First-principles data

1. ordered In₀.₅Ga₀.₅N (space group P3m1, No. 156), (0001) biaxial strain, ε_∥ = +2%, ε_⊥ = 0: HSE06@PBE theoretical smallest direct gap 0.998 eV; vs lab value: In0.5Ga0.5N (alloy, wurtzite, P63mc): band gap = 1.75 eV (film, 295 K, optical absorption)
2. Cd₂MgSeTe₂ (space group P3m1, No. 156): r²SCAN+rVV10 (remark: doubtful: it includes the strain energy of another functional's geometry) formation energy -0.75 eV per atom
3. Ba3Sn2As4 (space group P21/c), +2.4% uniaxial strain along [001]: PET-MAD-S 1.6+D3(BJ) (machine-learned potential) volume 33.1 Å³ per atom; vs lab value: unstrained Ba3Sn2As4 (P21/c): volume = 32.65 Å³/atom (diffraction)
4. Pd2Ge (space group P63/mmc): PBEsol volume 14.6 Å³ per atom
5. SnReSe₄ (space group P2/m, No. 10): LDA density of states within about 0.2 eV of the Fermi level 0.828 states/eV per atom, largest spin moment on one atom 0.000 μB
6. GaSe, atomically thin sheet, uniaxial strain of -3% in the sheet plane, transverse to the shortest primitive vector: HSE06@PBE ionization energy 6.33 eV
7. Janus SnSSe (space group P3m1, No. 156), P3m1-ordered, unlike-pair fraction 50%: rev-vdW-DF2 volume 24.6 Å³ per atom
8. Ru₄Ir₃ (space group P3m1, No. 156), at p = 6 GPa: PBEsol volume 13.4 Å³ per atom
9. tau-AlMn (space group P4/mmm): PBE volume 13.2 Å³ per atom
10. CoNi₂Sn₆ (space group I4/mmm, No. 139): WC volume 19.6 Å³ per atom
11. Fe6Al2C (space group P4/mmm): PBEsol volume 10.8 Å³ per atom
12. gray tin (Sn): GFN1-xTB (tight binding) shear modulus (Hill average) 16.06 GPa, Young's modulus (Hill average) 44.16 GPa, elastic constant C11 74.84 GPa, elastic constant C12 50.69 GPa, elastic constant C44 19.44 GPa, Poisson's ratio (Hill average) 0.375; vs lab value: C11 = 69 GPa (inelastic neutron scattering), C12 = 29 GPa (diamond), C44 = 36.2 GPa (semiconducting form); Sn (I41/amd): Poisson's ratio = 0.36; Sn (β (tetragonal), I41/amd): shear modulus = 20.6 GPa; Sn (β, I41/amd): Young's modulus = 49.9 GPa (293 K)
13. SbVSe₄ (space group P6̄m2, No. 187), under biaxial strain of -1% in the (0001) plane: LDA density of states within about 0.2 eV of the Fermi level 0.459 states/eV per atom, spin polarisation near the Fermi level -27.07 %, largest spin moment on one atom 1.102 μB
14. cubic PbTiO₃ (space group Pm3̄m, No. 221): GW (G₀W₀@PBE) theoretical smallest direct gap 3.064 eV
15. ThTc₂Si₂ (space group I4/mmm, No. 139), under biaxial strain of +1.6% in the (001) plane: PBEsol theoretical band gap 0.00 eV
16. LuScTa₂O₈ (space group P2, No. 3), uniaxial strain ε = -2% along [001]: PBEsol energy relative to the unstrained cell 3.227 meV/atom, uniaxial stress, positive in tension -4.202 GPa